scheelite-type EuMoO4: theory against experiment

### Lattice constant a
| source | value | notes |
|---|---|---|
| measured | 5.391 Å | single crystal, 296 K, single-crystal X-ray diffraction |
| DFT (PBEsol) | 5.291 Å | calculated |

### Lattice constant c
| source | value | notes |
|---|---|---|
| measured | 12.006 Å | single crystal, 296 K, single-crystal X-ray diffraction |
| DFT (PBEsol) | 11.51 Å | calculated |